- orthorhombic YWN₃ [Pnma, #62]: HSE06 calculated smallest direct gap 3.20 eV
- stannite copper magnesium tin sulfide: HSE06 calculated smallest direct gap 1.48 eV; vs lab value: band gap 1.6 eV
- trigonal BaCu₂SiTe₄ [P3₁21, #152]: HSE06 calculated smallest direct gap 1.93 eV
- KHf2SbS6 [P-31m]: HSE06 calculated smallest direct gap 2.81 eV
- trigonal NaErF₄ (sodium erbium tetrafluoride) [P3, #143]: HSE06 (remark: 4f levels left out) calculated smallest direct gap 9.74 eV
- rhombohedral RaPbF₆ [R3̄, #148]: r2SCAN calculated smallest direct gap 4.14 eV
- trigonal BiCuTe₂ [P3m1, #156]: HSE06 calculated smallest direct gap 1.06 eV
- rhombohedral KNaCu₆S₄ [R3̄m, #166]: HSE06 calculated smallest direct gap 2.01 eV
- monoclinic Au₂In₂Mo₉Se₁₁ [C2/c, #15]: HSE06 calculated smallest direct gap 1.36 eV, crystal density 7.54 g/cm^3, energy relative to the most stable decomposition products 54 meV per atom
- cubic RbAgSiTe₃ [P2₁3, #198]: HSE06 calculated smallest direct gap 2.09 eV
- monoclinic Ge₃P₅ [C2/m, #12]: HSE06 calculated smallest direct gap 1.66 eV, crystal density 3.06 g/cm^3
- monoclinic NbSbO₅ [C2, #5]: HSE06 calculated smallest direct gap 4.26 eV, bandgap calculated with spin–orbit coupling (SOC) 4.26 eV, crystal density 5.95 g/cm^3, energy relative to the most stable decomposition products 16 meV per atom
- tetragonal ZnIn₂SnAs₄ [I4̄, #82]: HSE06 calculated smallest direct gap 0.55 eV
- tetragonal WOBr₄ (tungsten tetrabromide oxide) [I4, #79]: HSE06 calculated smallest direct gap 2.00 eV
- In2SnS4 [Fd-3m]: r2SCAN calculated smallest direct gap 1.36 eV
- monoclinic NaAlSi₈(CN₂)₆N₈ [P2, #3]: PBE0 calculated smallest direct gap 6.49 eV, crystal density 2.14 g/cm^3, energy relative to the most stable decomposition products 84 meV per atom
- orthorhombic MgAl₂SiP₄ [Pmc2₁, #26]: HSE06 calculated smallest direct gap 2.50 eV
- cubic Ag₃Pb₂Si₃P₆ [I4̄3m, #217]: HSE06 calculated smallest direct gap 1.03 eV
- tetragonal CuAlSi₂P₄ [I4̄, #82]: HSE06 calculated smallest direct gap 1.63 eV
- tetragonal (SF₃)(BF₄) (trifluorosulfonium tetrafluoroborate) [I4̄2m, #121]: r2SCANh calculated smallest direct gap 7.52 eV, crystal density 1.59 g/cm^3, energy relative to the most stable decomposition products 7 meV per atom
- rhombohedral NiPtS₂Br₂ [R3̄m, #166]: HSE06 calculated smallest direct gap 2.52 eV
- Sr5Sb2O2 [Ima2]: HSE06 calculated smallest direct gap 2.04 eV
- orthorhombic Sr₂Fe₂O₅ [Ima2, #46]: HSE06 calculated smallest direct gap 3.29 eV; vs lab value: Sr2Fe2O5 (Ima2): band gap 2.0 eV (film, optical transmission edge)
- trigonal Sc₂O₂Te [P3̄m1, #164]: HSE06 calculated smallest direct gap 1.12 eV